LiHgBO₃ [P-6] was studied in DFT-HSE06, where its calculated band gap equals 2.5 eV.
Cu₂MgSiTe₄ [I-42m] was studied in DFT-r2SCAN, where its calculated band gap equals 1.0 eV.
Within G0W0 with spin-orbit coupling, GaOF [Pmmn] is found to have a calculated band gap of 5.8 eV.
Within DFT-HSE06, HgWO₄ [C2/c] is found to have a calculated band gap of 3.7 eV.
FeAl₃ [P4₂/mnm] was studied in DFT-HSE06, where its calculated band gap equals 0.7 eV.
Cs₂GaTaSe₄S [C2/m] was studied in DD-r2SCANH with spin-orbit coupling, where its calculated band gap equals 3.2 eV.
Zn₂MnTe₃ [Cmc2₁] was studied in DFT-HSE06, where its calculated band gap equals 2.6 eV.
Pd₆Ge₂S [P-62m] was studied in DFT-HSE06, where its calculated band gap equals 0.0 eV.
Cs2AuF [Pnma] was studied in DFT-HSE06, where its calculated band gap equals 3.4 eV.
Li2Sr4(O2)5 [P21/c] was studied in DFT-HSE06, where its calculated band gap equals 5.2 eV.
Al₁₆O₃ [P3m1] was studied in r2SCAN+rVV10, where its calculated band gap equals 0.0 eV.
In₇Re(BO₃)₈ [P-1] was studied in DFT-HSE06, where its calculated band gap equals 1.1 eV.
Within DFT-HSE06, Au₃Ta₇O₁₉ [P6₃/m] is found to have a calculated band gap of 2.2 eV.
Within an optimally tuned hybrid with spin-orbit coupling, cubic perovskite PbZrO₃ is found to have a calculated band gap of 3.3 eV.
Within an optimally tuned hybrid with spin-orbit coupling, ZnGa₂GeN₄ [I-42m] is found to have a calculated band gap of 3.2 eV. Measurements on ZnGa2GeN4 (alloy, P63mc) find a band gap of 3.02 eV.
Ba₆Lu₃MgHO₉Br₄ [Amm2] was studied in HSEsol, where its calculated band gap equals 4.8 eV.